DFT results

| formula | space group | system | method | remark | result | observed |
|---|---|---|---|---|---|---|
| TaMo7Ge4Si12 | P4/mmm | compare: mixture | GGA-PBEsol | - | PBEsol equilibrium volume 13.78 Å³/atom; energy of formation ΔE_f (GGA-PBEsol) -0.504 eV per atom | - |
| Ca3LaC6 | P3m1 | - | a learned potential, on a structure that the potential relaxed and DFT didn't | - | volume after relaxation with a machine-learning interatomic potential instead of DFT 22.11 Å³/atom; formation energy from a machine-learning potential on its own relaxed structure without DFT relaxation -0.030 eV per atom; MLIP energy above competing phases (MLIP-relaxed structure, no DFT relaxation) 223 meV atom⁻¹ | - |
| HfZrSe2S2 | P3m1 | (11-20) surface | r2SCAN+rVV10 | - | surface energy σ 1.0 J/m² | - |
| Li2GaAlTe4 | I-4 | - | HSE06+D3 | - | theoretical electronic band gap 2.4 eV | - |
| Fe5Te4 | I4/m | - | r2SCAN meta-GGA | - | formation energy per atom -0.1 eV per atom | - |
| Ru2ZrGa | P4/mmm | (100) surface | r2SCAN meta-GGA | - | surface energy σ 2.2 J/m² | - |
| zinc oxalate (ZnC2O4) | P21/c | - | r2SCAN meta-GGA | - | cell volume per atom 10 Å³/atom | - |
| Sr7PbO8 | Fm-3m | - | r2SCAN+rVV10 | - | shear modulus 58 GPa; Young's modulus 146 GPa | - |
| magnesium tantalate (MgTa2O6) | P321 | - | r2SCAN meta-GGA | - | crystal density 7.74 g/cm^3; energy relative to the most stable decomposition products 37 meV atom⁻¹; cohesive energy 6.96 eV per atom | - |
| Fe2AlB2 MAB phase | - | - | r2SCAN meta-GGA | - | shear modulus 157 GPa; Young's modulus 383 GPa | shear modulus = 107.7 GPa (298 K, mechanical resonance), Young's modulus = 264.5 GPa (298 K, mechanical resonance) |
| Sc6Cu23 | Fm-3m | - | r2SCAN meta-GGA | - | theoretical electronic band gap 0.0 eV | - |
| ThFeGe2 | P21/m | (10-1) surface | r2SCAN meta-GGA | - | surface energy σ 1.2 J/m² | - |
| Au2TeBr6 | R-3 | - | r2SCAN+rVV10 | - | bulk elastic modulus 22 GPa | - |
| Ta9Bi2N4 | P-3 | - | r2SCAN meta-GGA | - | formation energy per atom -0.7 eV per atom | - |
| calcium ferrate(VI) (CaFeO4) | I41/a | - | r2SCAN+U | - | highest magnetic moment on any atom 1.44 μB; saturation magnetization 0.00 T; magnetic energy difference ΔE = E_other − E_FM (lowest-energy other order) -11 meV per magnetic atom | - |
| BaCuScS3 | Cmcm | - | r2SCAN meta-GGA | - | crystal density 4.43 g/cm^3; energy relative to the most stable decomposition products -67 meV atom⁻¹; cohesive energy 5.03 eV per atom | - |
| LiPt2Al | Fm-3m | (1 1 1) surface | r2SCAN+rVV10 | - | surface energy σ 1.8 J/m² | - |
| BaCuSb | P63/mmc | - | r2SCAN meta-GGA | - | formation energy per atom -0.8 eV per atom | - |
| SrCaCeIrO6 | P21 | - | r2SCAN+U | - | formation energy per atom -2.7 eV per atom | - |
| ThCN | C2/m | no spin | r2SCAN meta-GGA | - | shear modulus 36.7 GPa; Young's modulus 98.8 GPa | - |
| Co4Be5Ge | R-3m | (10-110) surface, slab: large | r2SCAN meta-GGA | - | r2SCAN-calculated chlorine adsorption energy ΔE_Cl -1.77 eV; OH adsorption energy (r2SCAN) -1.47 eV; r²SCAN adsorption energy difference ΔE_Cl − ΔE_OH -0.30 eV | - |
| LuScAl2O6 | P21/m | - | HSE06 hybrid DFT | - | theoretical electronic band gap 6.8 eV | - |
| InBrF2 | P3221 | (0001) surface | band alignment in G0W0 (on r2SCAN's bands) | a learned potential puts a cut that couldn't be used 0.06 J/m² lower | G₀W₀ ionisation potential (IP) 10.47 eV; EA (G0W0, most stable surface) 6.32 eV | - |
| Mn4Fe10Hg3 | P-4m2 | - | r2SCAN meta-GGA | - | average surface energy γ_avg of the Wulff particle 0.79 J/m²; percentage area of the main crystallographic form in the equilibrium habit 64 %; Wulff shape elongation 1 | - |
| Sb2Si2O7 | P-1 | - | r2SCAN meta-GGA | - | cell volume per atom 14 Å³/atom | - |
| Na2HfGeO5 | P4/nmm | - | r2SCAN+rVV10 | - | cell volume per atom 13 Å³/atom | - |
| PtIn | P63/mmc | (10-10) surface | r2SCAN meta-GGA | - | electron work function 4.1 eV | - |
| Pb2(BF4)F3 | P-1 | (0 0 1) surface | r2SCAN+rVV10 | - | surface energy σ 0.2 J/m² | - |
| CaLu2O4 | Pnma | - | an estimate of Ce³⁺'s light (r2SCAN+U ΔSCF and a learned potential's force constants, scaled to measurement) | - | estimated photon energy of 5d → 4f emission from trivalent cerium 2.49 eV | - |
| Ti2V2O9 | C2/m | - | r2SCAN+rVV10 | - | cell volume per atom 12 Å³/atom | - |
| SnSbF5 | Cc | - | r2SCAN meta-GGA | - | cell volume per atom 17 Å³/atom | - |
| Zn3SbTe2 | Imm2 | - | r2SCAN+rVV10 | - | bulk elastic modulus 51 GPa | - |